{"formula": "In4Se3S", "sg": "P3m1", "xc": "rev-vdW-DF2", "calculated E_gap [eV]": 0.23}
{"formula": "TaNb5AsP5", "sg": "Cm", "case": "ε_biax = +0.75% in the (010) plane", "xc": "optB88-vdW", "calculated E_gap [eV]": 0.00}
{"formula": "SrPbNb2O6", "sg": "P4/mmm", "case": "ε_biax = +1% in the (001) plane", "xc": "DFT (PBE)", "calculated E_gap [eV]": 0.00}
{"formula": "BiScO3", "sg": "Pm-3m", "xc": "HSE06 hybrid DFT", "calculated E_gap [eV]": 1.72}
{"formula": "fluorite-type TiH2", "case": "ε_biax = -0.75% in the (110) plane", "xc": "DFT (PBEsol)", "calculated E_gap [eV]": 0.00, "measured": "unstrained TiH2 (Fm-3m): band gap = 0 eV (metallic, no gap)"}
{"formula": "KGaSe2", "sg": "I-42d", "xc": "HSE06@PBE", "calculated E_gap [eV]": 2.62}
{"formula": "Zn2SSe", "sg": "P-4m2", "case": "+3% biaxial strain in the (100) plane", "xc": "mBJ", "calculated E_gap [eV]": 2.80}
{"formula": "TaCo2", "sg": "I4/mmm", "case": "at 9 GPa", "xc": "DFT (PBE)", "calculated E_gap [eV]": 0.00}